Computed values

[PBEsol+DMFT] SnInTi6 (Pm-3): largest lasting moment of a d shell in the paramagnet = 0.319 μB, largest instantaneous moment of a d shell = 1.692 μB, mass enhancement of the quasiparticles = 1.347
[r²SCAN] triiron tetraoxide (Cmcm), at 15 gigapascals (remark: not the ground state): volume = 9.2 Å³/atom; vs experiment: Fe3O4 (Fd-3m) at ambient pressure: volume 10.60 Å³/atom (298 K, diffraction)